DFT results

When 1T-niobium diselenide ((0001) plane strained biaxially by -1%) is calculated with LDA, the DOS within ~0.2 eV of E_F is 0.526 states/eV per atom and the average Fermi velocity is 5.427 10⁵ m/s.
When YAl2 (Fd-3m) (-1% biaxial strain in the (001) plane) is calculated with PBE, the DOS within ~0.2 eV of E_F is 0.590 states/eV per atom, the strain energy per atom is 2.574 meV/atom and the mean in-plane stress σ_∥ (positive = tensile) is -2.021 GPa.
We ran PBEsol on O4TaTi (P-4m2) (at a pressure of 8 GPa) and found that its DOS within ~0.2 eV of E_F is 0.734 states/eV per atom, its spin polarization around the Fermi energy is 80.16 % and its maximum site-projected spin moment is 0.655 μB.
We ran PBEsol on L12 Co3Nb and found that its DOS within ~0.2 eV of E_F is 0.936 states/eV per atom and its average Fermi velocity is 2.703 10⁵ m/s.
We ran PBEsol+SOC on Ni (Fm-3m) and found that its DOS within ~0.2 eV of E_F is 1.709 states/eV per atom, its average Fermi velocity is 2.777 10⁵ m/s and its maximum site-projected spin moment is 0.696 μB. Measurements on it find an ordered moment of 0.62 μB (for Ni, neutron scattering).
When NiFe (P-6m2) (+4.5% shear strain between [1-100] and [0001]) is calculated with TPSS, the DOS within ~0.2 eV of E_F is 0.840 states/eV per atom, the average Fermi velocity is 3.374 10⁵ m/s, the spin polarization around the Fermi energy is -55.80 % and the maximum site-projected spin moment is 2.458 μB. In experiments on unstrained Fe0.5Ni0.5 (alloy, Fm-3m), the ordered moment is 2.54 μB (single crystal, for Fe, 300 K, disordered, neutron scattering).
When Co3Cu3Sn2 (Pmm2) (+1.2% [100] uniaxial strain) is calculated with PBEsol, the DOS within ~0.2 eV of E_F is 0.944 states/eV per atom, the spin polarization around the Fermi energy is -46.43 %, the maximum site-projected spin moment is 1.034 μB, the strain energy per atom is 1.098 meV/atom and the uniaxial stress (tension positive) is 2.144 GPa.
We ran PBEsol on A15 Mo3Os (Pm-3n) ((001) plane strained biaxially by -2.4%) and found that its DOS within ~0.2 eV of E_F is 0.965 states/eV per atom, its strain energy per atom is 34.81 meV/atom and its mean in-plane stress σ_∥ (positive = tensile) is -15.86 GPa.
We ran revPBE on VNbO4 (Imm2) (remark: doubtful) and found that its DOS within ~0.2 eV of E_F is 0.157 states/eV per atom and its spin polarization around the Fermi energy is 93.13 %.
We ran PBE on AuGe2Ru (Pmn2_1) and found that its DOS within ~0.2 eV of E_F is 0.353 states/eV per atom.
We ran rev-vdW-DF2 on B1 hafnium nitride and found that its DOS within ~0.2 eV of E_F is 0.306 states/eV per atom and its average Fermi velocity is 10.86 10⁵ m/s.
We ran PBEsol on GaLi2Ni3 (R-3m) and found that its DOS within ~0.2 eV of E_F is 0.597 states/eV per atom, its Hill shear modulus is 54.16 GPa, its E_VRH is 139.0 GPa, its c11 is 185.4 GPa, its c12 is 67.80 GPa and its c13 is 64.65 GPa.
When cerium phosphide (Fm-3m) is calculated with PBE+D3 (remark: doubtful), the DOS within ~0.2 eV of E_F is 2.358 states/eV per atom and the spin polarization around the Fermi energy is 59.45 %.
When Bi4Ca2HfMn (P-4m2) is calculated with PBE, the DOS within ~0.2 eV of E_F is 0.495 states/eV per atom, the spin polarization around the Fermi energy is -57.96 % and the maximum site-projected spin moment is 3.488 μB.
We ran LDA on ordered W0.5Mo0.5N (P3m1) ((0001) plane strained biaxially by +1.5%) and found that its DOS within ~0.2 eV of E_F is 0.349 states/eV per atom and its mean in-plane stress σ_∥ (positive = tensile) is 11.21 GPa.
We ran WC on C2CrN2W3 (Fmm2) ((001) plane strained biaxially by +2.4%) and found that its DOS within ~0.2 eV of E_F is 0.407 states/eV per atom.
We ran PBE on Au2In2Ni3 (Cm) and found that its DOS within ~0.2 eV of E_F is 0.600 states/eV per atom.
We ran TPSS on ordered Ta0.5Nb0.5Al3 (P4/mmm) ((001) plane strained biaxially by -1%) and found that its DOS within ~0.2 eV of E_F is 0.127 states/eV per atom.
We ran r²SCAN on TiTaVSi6 (P2) (+1% biaxial strain in the (100) plane) and found that its DOS within ~0.2 eV of E_F is 0.288 states/eV per atom, its strain energy per atom is 3.835 meV/atom and its mean in-plane stress σ_∥ (positive = tensile) is 4.480 GPa.
We ran PBEsol on C49 titanium disilicide and found that its DOS within ~0.2 eV of E_F is 0.262 states/eV per atom.
When A15 CoV3 is calculated with PBE (remark: doubtful), the DOS within ~0.2 eV of E_F is 0.754 states/eV per atom.
When MoNbW2 (Pmmm) ((001) plane strained biaxially by -1.5%) is calculated with PBE, the DOS within ~0.2 eV of E_F is 0.436 states/eV per atom, the average Fermi velocity is 7.435 10⁵ m/s and the mean in-plane stress σ_∥ (positive = tensile) is -7.029 GPa.
We ran PBEsol on N5Nb2TaZr2 (R3m) ((0001)-plane biaxial strain: -2.25%, cell clamped out of plane) and found that its DOS within ~0.2 eV of E_F is 0.396 states/eV per atom, its strain energy per atom is 25.78 meV/atom and its mean in-plane stress σ_∥ (positive = tensile) is -17.05 GPa.
When hafnium disilicide (Fddd) is calculated with PBEsol, the DOS within ~0.2 eV of E_F is 0.299 states/eV per atom.